Calculated properties

orthorhombic GeS₂ was studied in DFT (PBE) (remark: it relaxed far from the starting structure), where its volume equals 30 Å^3/atom. When it is measured, the volume is 24.82 Å³/atom (diffraction). Within DFT (PBE), ThOSe (P4/nmm) is found to have an a of 4.041 Å and a unit-cell edge length c of 7.111 Å. Measurements on it find a = 4.018, c = 7.02 Å (single crystal, 100 K, single-crystal X-ray diffraction). NbS2Cl2 (C2/m) was studied in revTPSS (remark: it relaxed far from the starting structure), where its a equals 6.309 Å, its b-axis lattice constant equals 11.103 Å, its unit-cell edge length c equals 8.683 Å and its unit-cell angle β equals 108.92 deg. As measured, it has a = 6.278, b = 11.091, c = 6.693 Å (crystal structure determination, on the paper's own axes). Within MS2, CaV₂O₆ (C2/m) is found to have a calculated minimum direct band gap of 3.23 eV. Within mBJ, ilmenite NiTiO3 (R-3) (on the r2SCAN+U structure) is found to have a calculated minimum direct band gap of 3.30 eV. Within rVV10, ZnCo₂O₄ (Fd3̄m) is found to have a calculated band-gap energy of 0.8 eV. In experiments on ZnCo2O4 (Fd-3m), the optical gap is 2.26 eV (film, optical transmission). pyrochlore Y₂Ti₂O₇ was studied in revTPSS, where its volume equals 12 Å^3/atom. Measurements on it find a volume of 11.70 Å³/atom (293 K, diffraction). Within HSE06 with spin-orbit coupling, enargite-type Cu₃PS₄ (single point on the r2SCAN geometry) is found to have a calculated minimum direct band gap of 2.34 eV. Within optB88-vdW, Ba₃Dy₂P₄S₁₆ (Pbcn) is found to have an a of 19.141 Å, a b-axis lattice constant of 10.278 Å and a unit-cell edge length c of 12.651 Å. When it is measured, a = 19.112, b = 10.265, c = 12.602 Å (293 K, diffraction, on the paper's own axes). Within DFT-LDA, Ba₂ZnSi₂O₇ (C2/c) is found to have an optical dielectric constant of 3.25. scheelite-type BaWO₄ (I4₁/a) was studied in r²SCANh (remark: the highest polar mode's), where its zone-centre transverse optical phonon frequency equals 822 cm^-1. Within B3LYP, B11 TiAu (P4/nmm) is found to have an a of 3.334 Å and a unit-cell edge length c of 6.279 Å. Measurements on it find a = 3.335, c = 6.028 Å. ferroelectric LiTaO₃ (single point on the r2SCAN geometry) was studied in DD-r²SCANH with spin-orbit coupling, where its calculated band-gap energy equals 6.1 eV. As measured, LiTaO3 (R3c) has a band gap of 4.53 eV (powder, diffuse reflectance). Within B3LYP, KInSe2 (C2/c) (on the r2SCAN+rVV10 structure) is found to have a calculated band-gap energy of 2.8 eV. When KInSe2 (C2/c) is measured, the band gap is 2.71 eV (film, UV/visible spectroscopy). Within r²SCAN+D4, 1T-TiSe₂ is found to have a calculated band-gap energy of 0.0 eV. Measurements on it find a band gap of 0.07 eV. RbBa2P5O15 (Pc) was studied in BEEF-vdW, where its calculated minimum direct band gap equals 5.29 eV. wurtzite ZnO was studied in r²SCAN0, where its aggregate shear modulus equals 46.8 GPa, its aggregate Young's modulus equals 128 GPa, its aggregate Poisson's ratio equals 0.366, its C11 equals 227 GPa, its C12 equals 136 GPa and its C13 equals 119 GPa. Measurements on it find a shear modulus of 44.2 GPa (zincite, polycrystal, 298 K, 99% dense, ultrasonic interferometry), a Young's modulus of 123.5 GPa (polycrystal, 298 K), a Poisson's ratio of 0.353 (wurtzite, Voigt average from measured single-crystal stiffnesses), a C11 of 209.7 GPa (single crystal), a C12 of 121.1 GPa (single crystal, 300 K) and a C13 of 105.1 GPa (single crystal). ScNi2 (Fd-3m) was studied in optB88-vdW, where its net magnetization equals 0.0 μB/atom. Within r2SCAN meta-GGA, spinel CoCr2O4 (Fd-3m) is found to have a spin magnetic moment of Co of 2.40 μ_B. Within r2SCAN meta-GGA, CsTmCdTe3 (Cmcm) is found to have an a of 4.489 Å and a unit-cell edge length c of 11.780 Å. Experimentally, CsTmCdTe3 (Cmcm) has a = 4.457, b = 16.824, c = 11.696 Å (293 K, diffraction, on the paper's own axes). CsDyCdSe₃ (Cmcm) was studied in PBE0 (remark: 4f levels left out), where its calculated band-gap energy equals 3.7 eV. When it is measured, the band gap is 2.51 eV (single crystal, (001) face). Ba3V2O8 (R-3m) was studied in rVV10, where its formation energy per atom equals -3.1 eV per atom. Heusler Ni₂TiGa was studied in vdW-DF2, where its a equals 6.029 Å. Experiment gives Ni2TiGa (Fm-3m) a = 5.88 Å (diffraction). Within HSE06 hybrid DFT, otavite (CdCO3) (R-3c) is found to have a calculated band-gap energy of 4.7 eV. spinel CdCr2O4 (Fd-3m) was studied in PBE0, where its a equals 8.597 Å. As measured, CdCr2O4 (Fd-3m) has a = 8.6 Å (H1_1 (spinel type), diffraction). MgO (Fm-3m) was studied in AM05, where its a equals 4.223 Å. Measurements on it find a = 4.2 Å (periclase, fully sintered). Within vdW-DF2, LaRu4P12 (Im-3) is found to have an a of 8.355 Å. Experimentally, it has a = 8.056 Å (filled skutterudite, Sn flux grown). zircon-type YbPO₄ was studied in PBE+D3, where its formation energy per atom equals -2.8 eV per atom. Measurements on YbPO4 (I41/amd) find a formation enthalpy of -1937 kJ/mol (powder, 298 K, oxide-melt drop solution calorimetry). Within r2SCAN meta-GGA, LiTi₂O₄ spinel is found to have a net magnetization of 0.1 μB/atom. Within DFT (PBEsol), wakefieldite-(Nd) (NdVO₄) is found to have a formation energy per atom of -3.0 eV per atom. γ-CuCl was studied in BLYP, where its aggregate shear modulus equals 12.0 GPa, its aggregate Young's modulus equals 32.7 GPa, its aggregate Poisson's ratio equals 0.363, its C11 equals 48.7 GPa, its C12 equals 35.3 GPa and its C13 equals 35.3 GPa. Experimentally, CuCl (F-43m) has a shear modulus of 8.9 GPa, a Young's modulus of 24.8 GPa, a Poisson's ratio of 0.396 (zincblende, Hill average from single-crystal stiffnesses, ultrasonic pulse), a C11 of 45.4 GPa (cubic, single crystal, 298 K) and a C12 of 36.3 GPa (single crystal, 300 K). Within r²SCANh, B1 BaTe is found to have a volume of 44 Å^3/atom. Measurements on it find a volume of 42.62 Å³/atom (diffraction).